{"formula": "HgO", "sg": "Cmcm, #63", "xc": "r2SCAN+rVV10", "calculated VBM–CBM gap [eV]": 1.9, "observed": "HgO (Pnma): band gap 1.9 eV (powder)"}
{"formula": "half-Heusler ScNiSb", "xc": "r2SCAN", "magnetization M [μB/atom]": 0.0}